First-principles data

With AM05, we obtain for VHf2Ti [F-43m] a magnetization M of 0.30 μB/atom. With r2SCAN, we obtain for Ca4GeS5 [I4] a lowest Γ-point phonon frequency excluding acoustic modes (imaginary reported as negative) of 48.08 cm^-1. With r2SCAN+rVV10, we obtain for InCr2B2 [Cmmm] (uniaxial strain ε = +3% along [010]) an average DOS within approximately ±0.2 eV of the Fermi level of 0.704 states/eV per atom. With HSE06, we obtain for half-Heusler IrZrAs [F-43m] an average volume per atom of 18.9 Å^3/atom. With LDA, we obtain for CoCeGe3 [I4mm] an average DOS within approximately ±0.2 eV of the Fermi level of 1.434 states/eV per atom. Calculations on Cu10InSn [C2/m] (-0.8% biaxial strain in the (010) plane) with HSE12s yield a theoretical electronic band gap of 0.00 eV. Calculations on V2ScLuO8 [I-4] with optB88-vdW (remark: doubtful) yield a me* of 2.16 m0. Calculations on Co9Al2Ga [Immm] with HSE06 (remark: doubtful: the cell isn't fully relaxed) yield an average volume per atom of 11.9 Å^3/atom. Calculations on CaHgC4N4S4 [I-4] with r2SCAN+SOC yield a me* of 1.76 m0. With AM05, we obtain for Mo2Ti3Si2C7 [R3m] (remark: doubtful: it includes the strain energy of another functional's geometry) a formation energy from the elements of 0.12 eV/atom. With HISS, we obtain for Cd2RbBO3BrCl [R3] a hole effective mass (harmonic mean over directions) of 2.131 m0, a VRH shear modulus G of 9.47 GPa, a modulus of elasticity (Hill average) of 25.25 GPa, a highest zone-center phonon frequency of the computed cell of 1290 cm^-1, a ΔE_mix vs. R32 RbCd2BO3Br2 and R32 RbCd2BO3Cl2 of -0.250 meV atom⁻¹ and a Poisson's ratio νH in the Hill approximation of 0.333. Calculations on Zn3MgO2S2 [C2] with HISS yield an isotropic aggregate VP of 6.107 km/s, a transverse acoustic velocity vT in polycrystalline form of 3.045 km/s and a θD^el of 408.8 K. With PBEsol, we obtain for YbRu2P2 [I4/mmm] (remark: without LO-TO splitting) a highest phonon wavenumber at q = 0 (without LO–TO splitting) of 426 cm^-1. Calculations on defect chalcopyrite Ga2ZnSe4 [I-4] with PBEsol yield a formation energy from the elements of -0.62 eV/atom. With rSCAN, we obtain for VMgO3 [Cmcm] (uniaxial strain ε = -3% along [001]) a maximum local spin moment of 1.010 Bohr magnetons. Calculations on MgHfAu4Zn2 [P4/mmm] with HSE06 yield a theoretical electronic band gap of 0.00 eV. Calculations on Co2MoNb [Cmmm] with MACE-MPA-0 (machine-learned potential) yield a formation energy from the elements of 0.00 eV/atom. With r2SCAN, we obtain for FrK4Br5 [Immm] (+3.6% uniaxial strain along [010], other dimensions held) an average nearest-neighbour interatomic distance of 3.325 Å, a minimum first-shell distance around Fr of 3.572 Å and a longest Fr–neighbour distance in the first coordination sphere of 3.637 Å. With HSE06, we obtain for NiRhHf2 [P4/mmm] (remark: without LO-TO splitting) a highest phonon wavenumber at q = 0 (without LO–TO splitting) of 163 cm^-1. Calculations on TiTe [Pnma] with r2SCAN yield an average volume per atom of 21.6 Å^3/atom. Measurements on TiTe (P63/mmc) find a volume of 20.34 Å³/atom (diffraction). With r2SCAN, we obtain for Bi2Te2Se [Immm] a lattice constant a of 4.272 Å, a unit cell dimension b of 6.312 Å, a length of lattice vector c of 12.87 Å, a density of 7.199 g/cc and an average nearest-neighbour interatomic distance of 3.022 Å. Experiment gives Bi2Te2Se (kawazulite, R-3m) a density of 8.08 g/cm³ (calculated from X-ray cell). With SCAN, we obtain for WYMgSrO6 [Cm] (remark: doubtful: it includes the strain energy of another functional's geometry) a formation energy from the elements of -2.93 eV/atom. With SG4, we obtain for Sc2TeSe [P-6m2] (+3% uniaxial strain along [0001]) an average DOS within approximately ±0.2 eV of the Fermi level of 0.830 states/eV per atom, a mean magnitude of the group velocity on the Fermi surface of 3.033 10⁵ m/s, a strain-induced change in total energy of 4.670 meV atom⁻¹ and a uniaxial stress σ (positive in tension) of 1.908 GPa. Calculations on Pb6SSe3Te2 [Pmm2] with MS2 (remark: doubtful: it includes the strain energy of another functional's geometry) yield a formation energy from the elements of -0.45 eV/atom. With PBEsol, we obtain for AuPdV2S4 [P-3m1] a second-order elastic constant C33 of 463.3 GPa, a second-order elastic constant C44 of 34.40 GPa, a Poisson's ratio νH in the Hill approximation of 0.300, an isotropic aggregate VP of 5.400 km/s, a transverse acoustic velocity vT in polycrystalline form of 2.886 km/s and a θD^el of 383.6 K. With PET-MAD-S 1.6+D3(BJ) (machine-learned potential), we obtain for MgCd4STe4 [R3m] a lowest Γ-point phonon frequency excluding acoustic modes (imaginary reported as negative) of 17.97 cm^-1. With HSE06, we obtain for AlRh2Mo [P4/mmm] an average volume per atom of 13.6 Å^3/atom. Calculations on Ag2CoSnS4 [I-42m] (-1.6% biaxial strain in the (100) plane) with PBEsol yield a highest zone-center phonon frequency of the computed cell of 325.6 cm^-1, a maximum local spin moment of 1.887 Bohr magnetons, a strain-induced change in total energy of 1.745 meV atom⁻¹ and an average in-plane stress (tensile positive) of -0.817 GPa. Calculations on Hg5Se4Te [R3m] (uniaxial strain ε = +2.4% along [0001]) with Stillinger-Weber (force field) (remark: without LO-TO splitting) yield a highest phonon wavenumber at q = 0 (without LO–TO splitting) of 211 cm^-1. Calculations on Al5RhMoNb [Pmm2] with HSE06 yield a theoretical electronic band gap of 0.00 eV. Calculations on AlInPSb [R3m] (uniaxial strain ε = -1.2% along [1-100]) with r2SCAN yield a theoretical electronic band gap of 0.00 eV. With r2SCAN, we obtain for Li2K2SeTe [P4mm] a me* of 0.30 m0.